Simulation summary

Crystal	Space group	System	measured	Method	Result
O$_{2}$Pb(100)	Pnma	film 4.1 angstroms in thickness	-	DFT (r2SCAN)	calculated lowest direct band-gap energy E$_{dir}$ 0.605 eV
Sr6SeTe5	C2/m	(010) surface, 6.9 Å film	-	hybrid DFT (HSE06)	calculated lowest direct band-gap energy E$_{dir}$ 1.719 eV
InSbSe	Cm	-	-	HSE06+D3	calculated lowest direct band-gap energy E$_{dir}$ 1.926 eV
ScNaK2F6	-	(100)-oriented film, about 12 Å thick, with Cl for the outermost F	-	DFT-LDA	calculated lowest direct band-gap energy E$_{dir}$ 4.069 eV
β-OsP$_{4}$	P-1	-	band gap = 0.6 eV (h, triclinic, powder, 450 to 500 K, thermal gap, twice the resistivity activation energy, resistivity vs temperature)	hybrid DFT (HSE06)	calculated lowest direct band-gap energy E$_{dir}$ 2.251 eV
F$_{3}$Tl(100)	Pnma	film 8.8 angstroms in thickness	-	hybrid DFT (HSE06)	calculated lowest direct band-gap energy E$_{dir}$ 2.865 eV
BaCdOS(11-20)	P6$_{3}$mc	film 10.4 angstroms in thickness	-	HISS	calculated lowest direct band-gap energy E$_{dir}$ 3.653 eV
ordered Hf$_{0.75}$Ti$_{0.25}$S$_{0.5}$Se$_{1.5}$	C2	-	-	HSE06+D3	calculated lowest direct band-gap energy E$_{dir}$ 0.957 eV
BaMg2FeH8	P-3m1	(10-10) surface, 3.9 Å film	-	hybrid DFT (HSE06)	calculated lowest direct band-gap energy E$_{dir}$ 3.682 eV
HfSe$_{6}$Sn$_{2}$	P-31m	nanosheet, 3L	-	rev-vdW-DF2	calculated lowest direct band-gap energy E$_{dir}$ 0.328 eV
Hf$_{2}$S$_{3}$Se$_{3}$Zr	P31m	nanosheet, 3L	-	rVV10	calculated lowest direct band-gap energy E$_{dir}$ 1.384 eV
AgBaBiSe$_{3}$(010)	P2$_{1}$/m	film 4.3 angstroms in thickness	-	hybrid DFT (HSE06)	calculated lowest direct band-gap energy E$_{dir}$ 2.469 eV
ordered InP$_{0.25}$As$_{0.75}$(100)	Pmn2$_{1}$	film 8.5 angstroms in thickness	-	HISS	calculated lowest direct band-gap energy E$_{dir}$ 1.846 eV
ORa	-	(11-20) slab, about 12 Å thick, with barium in place of the outermost radium	-	hybrid DFT (HSE06)	calculated lowest direct band-gap energy E$_{dir}$ 2.122 eV
Ag$_{2}$BeI$_{4}$	I-42m	-	-	HISS	calculated lowest direct band-gap energy E$_{dir}$ 4.045 eV; hole eff. mass (directional harmonic avg.) 0.611 mₑ
RbSb(010)	P2$_{1}$/c	film 7.2 angstroms in thickness	bulk RbSb (P212121): band gap = 0.88 eV	hybrid DFT (HSE06)	calculated lowest direct band-gap energy E$_{dir}$ 0.640 eV
K$_{2}$O$_{4}$U(001)	I4/mmm	film 13.2 angstroms in thickness	-	HSE12	calculated lowest direct band-gap energy E$_{dir}$ 4.652 eV
Li2BrI	I-42d	-	-	hybrid DFT (HSE06)	calculated lowest direct band-gap energy E$_{dir}$ 5.453 eV; hole eff. mass (directional harmonic avg.) 1.425 mₑ
O$_{4}$SiTi(100)	P-42$_{1}$m	film 10.9 angstroms in thickness	-	hybrid DFT (HSE06)	calculated lowest direct band-gap energy E$_{dir}$ 3.625 eV
At$_{2}$Cl$_{2}$Cs$_{2}$Pb(100)	I4/mmm	film 11.3 angstroms in thickness	-	DFT-LDA	calculated lowest direct band-gap energy E$_{dir}$ 2.204 eV
Se$_{4}$SnZr	P2$_{1}$/m	nanosheet, 1 ML	-	HSE12s	calculated lowest direct band-gap energy E$_{dir}$ 1.685 eV
barite-type BF$_{4}$K(100)	-	film 13.0 angstroms in thickness	-	HISS	calculated lowest direct band-gap energy E$_{dir}$ 10.21 eV
Hg$_{2}$S$_{4}$Si(101)	I-42m	film 5.0 angstroms in thickness	-	DFT-LDA	calculated lowest direct band-gap energy E$_{dir}$ 2.318 eV
ordered Cd$_{0.4}$Hg$_{0.4}$Zn$_{0.2}$Se(100)	I-4m2	film 6.4 angstroms in thickness	-	r2SCAN+rVV10	calculated lowest direct band-gap energy E$_{dir}$ 1.097 eV
W2RuSe4	P-1	-	-	GW (G₀W₀@r2SCAN)	calculated lowest direct band-gap energy E$_{dir}$ 1.255 eV
CsKO	C2/m	-	-	PBEsol+D3(BJ)	calculated lowest direct band-gap energy E$_{dir}$ 0.732 eV
ordered YOBr$_{0.5}$I$_{0.5}$	P4mm	nanosheet, 2L	-	HSE12	calculated lowest direct band-gap energy E$_{dir}$ 5.199 eV; hole eff. mass (directional harmonic avg.) 0.456 mₑ
orthorhombic AgGaS$_{2}$(010)	-	film 11.9 angstroms in thickness	AgGaS2 (Pna21): band gap = 2.7 eV (nanostructure, 295 K, optical absorption)	hybrid DFT (HSE06)	calculated lowest direct band-gap energy E$_{dir}$ 2.715 eV
Ga$_{2}$I$_{6}$Sn	R3	nanosheet, 1 ML	-	HISS	calculated lowest direct band-gap energy E$_{dir}$ 3.439 eV; hole eff. mass (directional harmonic avg.) 2.188 mₑ
GeHfO$_{4}$(100)	P-42$_{1}$m	film 9.2 angstroms in thickness	-	hybrid DFT (HSE06)	calculated lowest direct band-gap energy E$_{dir}$ 4.869 eV
ordered Cd$_{0.75}$Hg$_{0.25}$Se	Pmc2$_{1}$	-	-	hybrid DFT (HSE06)	calculated lowest direct band-gap energy E$_{dir}$ 1.080 eV
S$_{3}$SeSnTi	Pm	nanosheet, 2L	-	HSE06+D3	calculated lowest direct band-gap energy E$_{dir}$ 1.158 eV